Calculated properties

AlGa2N3 (P6_3mc), neutral N-site vacancy (next to 3 Al and 1 Ga), 48-atom cell by PBE => theoretical widest gap near the Fermi level 2.204 eV, theoretical gap between filled and empty levels 0.000 eV; vs lab value: AlGa2N3 (alloy, P63mc): band gap 4.09 eV (film, photoluminescence peak)